Calculations on Hf2ZrSSe5 [No. 156] (+1.6% biaxial strain in the (0001) plane) with LDA yield an average volume per atom of 23.6 Å³ per atom.

Calculations on TaMoCN [No. 25] with PW91 yield a DOS within ~0.2 eV of E_F of 0.117 states/eV per atom.

With GGA-PBE, we obtain for Fe3CoNi8 [P2/m] (+2.25% uniaxial strain along [001]) an average volume per atom of 11.2 Å³ per atom.

Calculations on CrMo2N3 [P-3m1] with LDA yield a DOS within ~0.4 eV of E_F of 0.586 states/eV per atom.

Calculations on RuIr [P4/mmm] with GGA-PBE yield an a-axis lattice constant of 2.712 Å, a lattice constant c of 3.844 Å, a mass per unit volume of 17.22 g/cc and an average nearest-neighbor distance ⟨d_NN⟩ of 2.712 Å.

With optB88-vdW, we obtain for Pb4Sn2P2O13 [No. 44] (on the lattice of Pb4Sn2Sb2O13) a hole conductivity effective mass (directional harmonic mean) of 1.284 m_e.

Calculations on PtCuAl2 [No. 10] with MACE-MPA-0 (machine-learned potential) yield an E_f of -0.49 eV per atom.

Calculations on Ge2N2O [No. 36] with HSE06 yield a theoretical band-gap energy of 3.97 eV.

With MACE-MPA-0 (machine-learned potential), we obtain for Hf3Ti3NiAl2 [No. 38] an average volume per atom of 17.9 Å³ per atom.

With GGA-PBEsol, we obtain for AsGaY2N4 [No. 6] an average volume per atom of 15.1 Å³ per atom.

Calculations on GeSi2 [No. 44] (+1.6% biaxial strain in the (001) plane) with Tersoff (force field) yield a strain energy of 4.843 meV atom⁻¹ and a mean in-plane normal stress in the tension-positive convention of 2.284 GPa.

With AM05, we obtain for Ba2BiNbO6 [P4/mmm] a DOS within ~0.2 eV of E_F of 0.113 states/eV per atom.

Calculations on Mg2Ni3Ga [No. 166] (+4.5% uniaxial strain along [1-100]) with LDA yield an average volume per atom of 13.3 Å³ per atom.

With MACE-MPA-0 (machine-learned potential), we obtain for GaAlS3 [R-3] an elastic stiffness c44 of 16.26 GPa, a ν_VRH of 0.382, a polycrystalline longitudinal elastic wave velocity v_l of 5.821 km s⁻¹, a transverse wave speed c_T in a polycrystalline solid of 2.544 km s⁻¹ and a Debye characteristic temperature from elastic data of 324.7 K.

With EAM (force field), we obtain for hcp Mg (-2% biaxial strain in the (0001) plane) a lowest Γ-point phonon frequency excluding acoustic modes (imaginary reported as negative) of 106.5 1/cm.

With PET-OMAD-S (machine-learned potential), we obtain for ZnCdSeTe [P3m1] (+2% biaxial strain in the (11-20) plane, other dimensions held) a strain energy of 7.672 meV atom⁻¹ and a mean in-plane normal stress in the tension-positive convention of 2.090 GPa.

With PBE0, we obtain for In6As5Sb [P3m1] (-1.5% biaxial strain in the (11-20) plane) (remark: doubtful: the step to a band edge, which was taken from another method's bands, may not hold here) a theoretical band-gap energy of 0.39 eV.

Calculations on Re3Fe3Ni2 [Amm2] with GGA-PBEsol yield a mass per unit volume of 14.61 g/cc, an average nearest-neighbor distance ⟨d_NN⟩ of 2.507 Å, an a-axis lattice constant of 4.147 Å, a unit-cell edge length b of 5.212 Å, a lattice constant c of 8.871 Å and a mean Ni-site bond distance (CN = 12) of 2.573 Å.

With GW (G₀W₀@LDA), we obtain for rock-salt BaSe [No. 225] (at 1.5 GPa) a theoretical E_g^dir of 3.203 eV. Experiment gives BaSe (NaCl type, Fm-3m) at ambient pressure a smallest direct gap of 3.66 eV (single crystal, 2 K, direct gap at X point).

With GGA-PBEsol, we obtain for Cr2NF2Cl [Pmmm] a DOS within ~0.2 eV of E_F of 0.410 states/eV per atom, a spin polarisation near the Fermi level of 30.15 % and a largest single-site spin moment (m_max) of 2.161 Bohr magnetons.

Calculations on FeSi2 [P6/mmm] with GGA-PBE (remark: doubtful) yield an E_f of 0.35 eV per atom. Experimentally, FeSi2 (Cmce) has a formation enthalpy of -81.2 kJ/mol, or -0.281 eV/atom (298 K).

Calculations on an isolated sheet of Ga2Se2Te with r²SCAN yield an average nearest-neighbor distance ⟨d_NN⟩ of 2.624 Å, a vertical height h between the lowest and highest atoms of 6.266 Å, an a-axis lattice constant of 3.783 Å and a mean Ga-site bond distance (CN = 6) of 2.694 Å.

With HSE06, we obtain for YbMg2Bi2 [No. 164] (+2.4% biaxial strain in the (0001) plane, other dimensions held) (remark: 4f levels left out) a theoretical E_g^dir of 0.588 eV. Experiment gives unstrained YbMg2Bi2 (P-3m1) a band gap of 0.2 eV (powder, thermal gap from Arrhenius fit of intrinsic resistivity).

With r²SCAN+D4, we obtain for As2Te3 [C2/m] a compression modulus of 25 GPa. Experiment gives it a bulk modulus of 24 GPa (powder, high-pressure X-ray diffraction).

With GGA-PBEsol, we obtain for Hg2SSe [No. 156] (-3.6% biaxial strain in the (0001) plane) an ε_⊥ (normal to the (0001) plane) of 3.465 %.

With r²SCAN, we obtain for P2CO5 [No. 44] a DOS within ~0.2 eV of E_F of 0.175 states/eV per atom.

Calculations on LaNdB8C4 [I4/mmm] with LDA (remark: not the ground state) yield a theoretical band-gap energy of 0.00 eV.

Calculations on InGa2AlO6 [Cm] with RPBE yield a theoretical band-gap energy of 2.34 eV.

With GGA-PBEsol, we obtain for argutite (GeO2) (+1.5% uniaxial strain along [001], other dimensions held) (remark: without LO-TO splitting) a highest-frequency Γ mode without LO–TO splitting of 800 1/cm. In the lab, unstrained GeO2 (rutile, P42/mnm) shows a highest zone-centre phonon of 870 cm⁻¹ (single crystal, B2g, Raman).

With revPBE, we obtain for PbFeO2 [No. 123] a DOS within ~0.2 eV of E_F of 0.551 states/eV per atom, a Fermi-surface average of v_F of 3.037 10⁵ m/s, a spin polarisation near the Fermi level of -73.31 % and a largest single-site spin moment (m_max) of 2.755 Bohr magnetons.

With GGA-PBE, we obtain for Sn2Al [No. 139] an E_f of 0.13 eV per atom.

With r²SCAN, we obtain for Al3Ge2 [No. 127] an average volume per atom of 17.4 Å³ per atom.